{"formula": "CoMnPN3", "sg": "Cc", "xc": "r2SCAN+rVV10", "volume [Å³/atom]": 10.5}
{"formula": "NaSiBO₄", "sg": "I-4, #82", "xc": "r2SCAN", "volume [Å³/atom]": 10.7, "observed": "NaSiBO4 (P63): volume 10.25 Å³/atom (diffraction)"}
{"formula": "CoTaTe2", "sg": "P3m1", "xc": "r2SCAN+rVV10", "volume [Å³/atom]": 23.7, "observed": "CoTaTe2 (P21/c): volume 22.21 Å³/atom (298 K, diffraction)"}
{"formula": "NiCo₃Si₂", "sg": "P2₁/m, #11", "xc": "r2SCAN", "volume [Å³/atom]": 10.5}
{"formula": "Sn₂Ni₂NbSc", "sg": "P-4m2, #115", "xc": "r2SCAN", "volume [Å³/atom]": 18.3}
{"formula": "Mn2Fe4AlS8", "sg": "Amm2", "xc": "r2SCAN", "volume [Å³/atom]": 20.3}
{"formula": "monoclinic FeLi₂SiO₄", "sg": "P2₁/c, #14", "xc": "r2SCAN+U", "volume [Å³/atom]": 10.4, "observed": "FeLi2SiO4 (Pmn21): volume 10.44 Å³/atom (diffraction)"}
{"formula": "CsP5", "sg": "Imm2", "case": "no spin", "xc": "r2SCAN+rVV10", "volume [Å³/atom]": 32.3}
{"formula": "Mn₂MgO₄", "sg": "Imma, #74", "xc": "PBE", "volume [Å³/atom]": 10.6, "observed": "Mn2MgO4 (I41/amd): volume 10.88 Å³/atom (diffraction)"}
{"formula": "CuLaLi₂As₂", "sg": "P3m1, #156", "xc": "r2SCAN", "volume [Å³/atom]": 18.2}
{"formula": "AgCs₃Cl₄", "sg": "I-43m, #217", "xc": "r2SCAN", "volume [Å³/atom]": 34.4}
{"formula": "(POCl3)(P4O9)", "sg": "R3m", "xc": "r2SCAN+D4", "volume [Å³/atom]": 17.6}
{"formula": "Pt₃MgO₆", "sg": "Cmmm, #65", "xc": "r2SCAN", "volume [Å³/atom]": 11.2}
{"formula": "CrInSe₂", "sg": "Fd-3m, #227", "xc": "r2SCAN", "volume [Å³/atom]": 22.1}
{"formula": "BiPtRb", "sg": "P2₁/m, #11", "case": "spin polarization neglected", "xc": "r2SCAN", "volume [Å³/atom]": 33.7}
{"formula": "CrMn₂I₆", "sg": "C2/m, #12", "xc": "r2SCAN+rVV10", "volume [Å³/atom]": 33.3}
{"formula": "SmSI", "sg": "P2₁/c, #14", "xc": "PBE", "volume [Å³/atom]": 30.3, "observed": "SmSI (R-3m): volume 32.46 Å³/atom (diffraction)"}
{"formula": "PbSO₄", "sg": "I4₁/a, #88", "xc": "PBE", "volume [Å³/atom]": 13.9}
{"formula": "Tl6SBr4", "sg": "P4/mnc", "xc": "r2SCAN+rVV10", "volume [Å³/atom]": 31.5}
{"formula": "Ta₂MgS₄", "sg": "Pnnm, #58", "xc": "r2SCAN", "volume [Å³/atom]": 18.0}
{"formula": "MnSrSi", "sg": "P4/nmm, #129", "xc": "PBE", "volume [Å³/atom]": 24.2}
{"formula": "CuLi₅As₂", "sg": "Pmma, #51", "xc": "r2SCAN+rVV10", "volume [Å³/atom]": 15.2}
{"formula": "ThGe₂O₆", "sg": "P-31m, #162", "xc": "r2SCAN", "volume [Å³/atom]": 11.9}
{"formula": "FeAlP₂O₈", "sg": "C2, #5", "xc": "r2SCAN+U", "volume [Å³/atom]": 15.9}
{"formula": "Bi₂AuTm₃Gd₃", "sg": "P-62m, #189", "xc": "r2SCAN", "volume [Å³/atom]": 28.4}
{"formula": "Sc2Cr4Al3C3", "sg": "C2/m", "case": "no spin", "xc": "r2SCAN", "volume [Å³/atom]": 12.4}
{"formula": "CdSiO3", "sg": "C2/c", "xc": "r2SCAN", "volume [Å³/atom]": 12.2, "observed": "CdSiO3 (P21/c): volume 12.62 Å³/atom (293 K, diffraction)"}
{"formula": "Ga₂ZnRbAs₃", "sg": "Immm, #71", "xc": "r2SCAN+rVV10", "volume [Å³/atom]": 26.2}
{"formula": "half-Heusler PtScSb", "xc": "r2SCAN+rVV10", "volume [Å³/atom]": 21.1}
{"formula": "AuTm₃C", "sg": "Pm-3m, #221", "xc": "r2SCAN", "volume [Å³/atom]": 21.3}
{"formula": "OsOF₃", "sg": "Cc, #9", "xc": "r2SCAN", "volume [Å³/atom]": 12.6}
{"formula": "Be₂Co₂Pa", "sg": "I4/mmm, #139", "xc": "r2SCAN", "volume [Å³/atom]": 12.5}